[DFT (PBEsol)] Ru5CuAl6 [Cmmm], -3.6% uniaxial strain along [001], other dimensions held: density of electronic states g(E) within roughly 0.4 eV on either side of the Fermi level = 0.483 states/eV per atom, stress along the uniaxial loading direction (positive for tension) = -13.20 GPa
[PET-MAD-S 1.6 (machine-learned potential)] HfPtSi [F-43m]: mean atomic volume = 18.6 Å³ per atom; vs lab value: HfPtSi (Pnma): volume = 15.91 Å³/atom (diffraction)
[revPBE] Pb2ZrGeN4 [Cm], at p = 15 GPa: calculated Eg (direct) = 1.951 eV
[HSE06@PBE] Al3As2Sb [C222_1]: calculated Eg = 1.93 eV
[Stillinger-Weber (force field)] CdHgSSe [P3m1]: Voigt–Reuss–Hill shear modulus = 27.96 GPa, Young's modulus (Voigt–Reuss–Hill average) = 72.41 GPa, C11 = 98.19 GPa, C12 = 40.52 GPa, C13 = 37.27 GPa, C33 = 103.2 GPa
[DFT-LDA] wurtzite CdS [P63mc] (remark: doubtful): static dielectric constant = 9.6; vs lab value: static permittivity = 10
[DFT (r2SCAN)] NbWMo2Ge8 [Pmmm] (remark: doubtful: it includes the strain energy of another functional's geometry): formation energy = -0.08 eV per atom
[DFT (PBEsol)] LaTe2I2, two-dimensional (2D) nanosheet: harmonic average of the effective mass of holes over crystal directions = 2.907 mₑ
[SevenNet-0 (machine-learned potential)] V3P2Se3 [P-62m]: formation energy = -0.22 eV per atom
[DFT-LDA] ZnSnO2 [P4mm] (remark: doubtful): harmonic average of the effective mass of holes over crystal directions = 0.819 mₑ
[DFT (PBEsol)] ZrVSiGe [Pmm2]: mean atomic volume = 15.9 Å³ per atom
[hybrid DFT (HSE06)] SrTiO3 [P4mm]: calculated Eg (direct) = 3.799 eV; vs lab value: SrTiO3 (cubic perovskite): smallest direct gap = 3.75 eV (Γ-Γ)